First-principles data

Zn6AlSb (R-3m) was studied in DFT (PBE), where its atomic volume equals 18.2 Å^3/atom.
Within DFT (PBE), L10 CoPt is found to have an atomic volume of 13.5 Å^3/atom. Measurements on it find a volume of 13.34 Å³/atom (diffraction).
Within SCAN, ordered Sn0.25Ge0.125Si0.625 (P-42m, No. 111) is found to have an atomic volume of 23.6 Å^3/atom.
A15 V3Sn (+1.5% biaxial strain in the (001) plane) was studied in PET-OMat-S (machine-learned potential), where its atomic volume equals 15.4 Å^3/atom. As measured, unstrained V3Sn (Pm-3n) has a volume of 15.23 Å³/atom (diffraction).
Within PET-OMAD-S (machine-learned potential), PdPt3SiGe3 (Pm) (-1% biaxial strain in the (001) plane) is found to have an atomic volume of 15.6 Å^3/atom.
Within DFT (PBEsol), TiCrO3 (R3c, No. 161) is found to have an atomic volume of 9.7 Å^3/atom.
ordered Ge0.625Si0.375 (P3m1, No. 156) (+1.6% uniaxial strain along [1-100]) was studied in DFT (PBEsol), where its atomic volume equals 22.0 Å^3/atom.
Within SevenNet-l3i5 (machine-learned potential), In5AlN6 (Cm, No. 8) (at 10 GPa) is found to have an atomic volume of 14.1 Å^3/atom.
Within PET-OMat-S (machine-learned potential), Ta2W3CrC6 (Cm, No. 8) is found to have an atomic volume of 10.5 Å^3/atom.
Within MACE-MPA-0+D3(BJ) (machine-learned potential), ordered Hf0.5Ti0.5O2 (P4/nbm, No. 125) (started as Pban) is found to have an atomic volume of 10.4 Å^3/atom.
Fe7Co5Ni2 (P2/m, No. 10) (+2% biaxial strain in the (001) plane) was studied in DFT (PBEsol), where its atomic volume equals 11.2 Å^3/atom.
Within r2SCAN meta-GGA, Mg3SeTe2 (Imm2, No. 44) is found to have an atomic volume of 31.0 Å^3/atom.